HSE12s predicts that TiNiPtCu (space group Pmmm, #47) (under an applied pressure of 6 GPa) has a theoretical band gap of 0.00 eV. PET-OMat-S (machine-learned potential) predicts that HfMnCoSn (space group F-43m, #216) (keeping the TiMnCoSn lattice) has a shear modulus (Hill average) of 122.8 GPa, a Young's modulus (Hill average) of 314.1 GPa, an elastic constant C11 of 398.5 GPa, an elastic constant C12 of 156.7 GPa, an elastic constant C44 of 124.1 GPa and a Poisson's ratio (Hill average) of 0.279. HSE predicts that CaZn2Bi2 (space group P-3m1, #164) has a density of states within about 0.2 eV of the Fermi level of 0.028 states/eV per atom. GGA-PBEsol predicts that Ca3Ga (space group P4/mmm, #123) has an elastic constant C13 of 19.62 GPa, an elastic constant C33 of 33.15 GPa, an elastic constant C44 of 20.65 GPa, a Poisson's ratio (Hill average) of 0.232, a longitudinal speed of sound in a polycrystal of 4.384 km/s and a transverse speed of sound in a polycrystal of 2.590 km/s. r2SCAN+SOC predicts that W2Ru5Ni (space group Amm2) (-1% biaxial strain in the (001) plane) has a theoretical band gap of 0.00 eV. r²SCAN predicts that RhCu2Al4 (space group Cmmm, #65) has a volume of 14.3 Å³ per atom. GGA-PBEsol predicts that PdIn2Br4Cl2 (space group I4/mmm, #139) (ε_[001] = -1%, uniaxial) has a volume of 26.5 Å³ per atom. GGA-PBEsol gives V2CoSn (space group Immm, #71) a volume of 13.7 Å³ per atom. LDA predicts that RbMoO3Cl (space group P21/m) (remark: doubtful: it includes the strain energy of another functional's geometry) has a formation energy of -2.03 eV per atom. GLLB-SC gives orthorhombic strontium zirconate (space group Pnma, #62) (+3% (100) biaxial strain) a mean electron effective mass of 0.73 electron masses. In the lab, unstrained Te (P3221) shows a volume of 33.77 Å³/atom (diffraction). TPSSh gives tellurium (space group P3_121, #152) (ε_[0001] = +1.2%, uniaxial) a volume of 35.0 Å³ per atom. r²SCAN gives PuRu (space group Pm-3m, #221) (+2.4% axial strain along [110] at fixed cross-section) (remark: doubtful) a net magnetic moment of 2.13 μB per atom.